First-principles data

According to SevenNet-l3i5 (machine-learned potential), BaLiCu2 (space group R3m) has a G_Hill of 13.86 GPa, a Young's modulus (Voigt–Reuss–Hill average) of 36.07 GPa, an elastic stiffness coefficient c11 of 62.04 GPa, an elastic stiffness coefficient c12 of 22.76 GPa, an elastic stiffness coefficient c13 of 13.56 GPa and an elastic stiffness coefficient c33 of 50.91 GPa.

According to LDA, In3GaAsSb3 (space group Pm) has a volume of 30.6 Å³ per atom.

According to r2SCAN, InAl3N3As (space group P3m1, trigonal) has an electronic DOS in a window of about ±0.2 eV centered on the Fermi energy of 0.095 states/eV per atom.

According to HSE06, ZrSi2C3 (space group Imm2, orthorhombic) (on the lattice of TiSi2C3) has a computed Eg^dir of 1.033 eV.

According to r2SCAN, white tin (elemental tin) (+1.5% uniaxial strain along [110]) has a λ of 0.803 and an average distance an electron travels between collisions at 300 K of 8.388 nm. When unstrained Sn (I41/amd) is measured, the electron–phonon coupling constant is 0.72 (inversion of superconducting tunnelling spectra).

According to PBEsol+DMFT, Mn2Pd3Cu (space group P4/mmm, tetragonal) has a largest paramagnetic-state d-shell local moment at long times of 3.905 μ_B and a largest instantaneous d-shell magnetic moment of 4.001 μ_B.

At the rev-vdW-DF2 level, Ba3Mg2As4 (space group C2/m, monoclinic) (remark: doubtful: the cell isn't fully relaxed) shows a heat of formation of -1.02 eV atom⁻¹.

At the HISS level, BaIr2Ru (space group R3m, rhombohedral) shows a volume of 23.8 Å³ per atom.

At the r2SCAN level, Ag5H4F (space group C2/m, monoclinic) shows a volumetric mass density of 8.012 g/cm3, a mean nearest-neighbour (NN) spacing of 2.021 Å, an a of 10.66 Å, a b lattice parameter of 2.879 Å, a c-axis lattice parameter of 7.982 Å and an angle β between the conventional lattice vectors a and c of 107.9 degrees.

At the PET-OMAD-S (machine-learned potential) level, burnt lime (space group Pm-3m, cubic) shows a volume of 12.0 Å³ per atom. As measured, CaO (Fm-3m) has a volume of 13.92 Å³/atom (300 K, diffraction).

At the PBEsol level, Mg2Ge (space group P4/nmm) shows an electrical resistivity at 300 K of 31.7 μΩ cm.

According to GAM, Bi2Se2Te (space group Immm, orthorhombic) has a heat of formation of -0.19 eV atom⁻¹. In experiments on Bi2Se2Te (R-3m), the formation enthalpy is -128 kJ/mol, or -0.265 eV/atom.

At the PET-MAD-S 1.6 (machine-learned potential) level, HfNbTa2Ge2 (space group Cmcm, orthorhombic) shows a softest optical mode frequency at q = 0 (negative if unstable) of -54.72 1/cm.

According to PBEsol on HSE06 bands + spin-orbit coupling, half-Heusler HfPdSn (space group F-43m) has an electron mobility averaged over all directions at 300 K of 225.4 cm2/V·s, an electron mobility μn (avg. in strained plane, T = 300 K) of 225.4 cm2/V·s, an electron mobility perpendicular to the strained plane at 300 K of 225.4 cm2/V·s, a p-type carrier mobility at 300 K (orientational average) of 113.8 cm2/V·s, an average hole mobility in the strained plane at 300 K of 113.8 cm2/V·s and a μh (300 K, perpendicular to the strained plane) of 113.8 cm2/V·s.

At the PBEsol level, YWO4 (space group C2/c, monoclinic) shows a heat of formation of -2.76 eV atom⁻¹.

According to SevenNet-l3i5 (machine-learned potential), Li3CoO4 (space group Cmmm, orthorhombic) (remark: not the ground state) has a softest optical mode frequency at q = 0 (negative if unstable) of 150.8 1/cm.